Calculated properties

rMS-RPBEl predicts that calcium scandium antimonide (CaScSb) [P4/nmm] has a density of states within about 0.2 eV of the Fermi energy of 0.865 states/eV per atom.
LDA gives RhSn2 [Fm-3m] a theoretical band gap E_g of 0.00 eV. As measured, RhSn2 (C16, I4/mcm) has a band gap of 0 eV (a metal, no gap).
rVV10 predicts that FeC₂N₂S₂ [C2/m] (-0.75% strain applied along the [100] axis) (remark: not the ground state; without LO-TO splitting) has a highest Γ-point phonon frequency of 2050 cm⁻¹.
HSE06 predicts that ZrPtGa2 [Cmcm] has a theoretical band gap E_g of 0.00 eV.
MACE-MPA-0 (machine-learned potential) gives TaTi₃Si₂Ge₂ [Pmmm] a mean atomic volume of 15.8 A^3/atom.
optB88-vdW predicts that the Pd-Cu-Zn compound PdCu₆Zn [P4/mmm] (remark: doubtful: it includes the strain energy of another functional's geometry) has an enthalpy of formation of -0.07 eV/atom.
PET-OMAD-S (machine-learned potential) predicts that SrPt4Ag [F-43m] has a Poisson's ratio ν_H in the Hill approximation of 0.311, a polycrystalline longitudinal sound velocity of 3.997 km/s, an aggregate shear-wave velocity V_S of 2.092 km/s and a Θ_D (elastic) of 265.8 K.
HSE06 gives tin silicide (SnSi₃) [Imm2] (+0.8% strain applied along the [001] axis) a theoretical minimum vertical band gap of 0.727 eV, a strain energy per atom of 0.644 meV atom⁻¹ and an axial stress under uniaxial loading (tensile positive) of 1.110 GPa.
LDA gives AuBiOS [Cmme] a density of states within about 0.2 eV of the Fermi energy of 0.044 states/eV per atom, a G_VRH of 31.70 GPa, a modulus of elasticity (Hill average) of 86.23 GPa, a Poisson's ratio ν_H in the Hill approximation of 0.360, a polycrystalline longitudinal sound velocity of 3.676 km/s and an aggregate shear-wave velocity V_S of 1.719 km/s.
BLYP predicts that AlAsO4 [F-43m] has a mean atomic volume of 20.8 A^3/atom. Measurements on AlAsO4 (P3121) find a volume of 13.68 Å³/atom (diffraction).
BLYP predicts that magnesium gallium telluride (MgGa₂Te₄) [P4̄2m] has a theoretical band gap E_g of 0.66 eV.
SevenNet-0 (machine-learned potential) predicts that the Sr-Mg-Pd compound SrMg₅Pd₂ [Immm] has a mean atomic volume of 23.1 A^3/atom.
r2SCAN gives lanthanum copper silicide (LaCuSi₂) [R3̄m] a theoretical band gap E_g of 0.00 eV.
PBEsol predicts that wurtzite MgSe [P63mc] (+1.2% biaxial strain in the (10-10) plane) has a strain energy per atom of 1.413 meV atom⁻¹ and a mean in-plane normal stress in the tension-positive convention of 0.750 GPa.
MACE-MPA-0 (machine-learned potential) gives the Cs-K-Au-Bi compound CsK₃Au₂Bi₂ [Pm] (remark: doubtful: it relaxed to a cell whose proportions differ from the given one's by over 8%) a lowest zone-center optical phonon frequency (negative if imaginary) of 24.97 cm⁻¹.
SevenNet-l3i5 (machine-learned potential) predicts that Cd₂Hg₂SeS₂Te [Pm] (+2% [010] uniaxial strain, lateral dimensions fixed) has a strain energy per atom of 2.220 meV atom⁻¹ and an axial stress under uniaxial loading (tensile positive) of 1.179 GPa.